Sm3TlC (Pm-3m) by r²SCAN → volume 25.7 Å³/atom
rhombohedral O$_{12}$Sc$_6$W (#148) by r²SCAN → volume 11.3 Å³/atom [measured: volume = 11.66 Å³/atom (diffraction)]
Ruddlesden-Popper Al$_2$La$_2$O$_7$Sr by r²SCAN → volume 12.1 Å³/atom
hexagonal B$_4$CrMo (#186) by r²SCAN → volume 8.5 Å³/atom
NaLaTcH7 (P-421m) by r²SCAN → volume 11.2 Å³/atom
cubic CeCs$_3$F$_6$ (#225) by r2SCAN+U → volume 26.4 Å³/atom [measured: volume = 24.48 Å³/atom (diffraction)]
rhombohedral BC$_3$ (#166) by r2SCAN+rVV10 → volume 10.1 Å³/atom
tetragonal rubidium perchlorate (RbClO$_4$) (#141) by r²SCAN → volume 16.3 Å³/atom [measured: RbClO4 (Pnma): volume = 16.82 Å³/atom (diffraction)]
Cs2Au3S2Cl (R-3m) by GGA-PBE → volume 35.7 Å³/atom
monoclinic B$_3$Ca$_2$H$_{13}$ (#6) by r²SCAN → volume 9.3 Å³/atom
tetragonal BaHfN$_2$ (#129) by GGA-PBE → volume 18.2 Å³/atom
Al2O2ClF (P21/m) by r2SCAN+rVV10 → volume 12.9 Å³/atom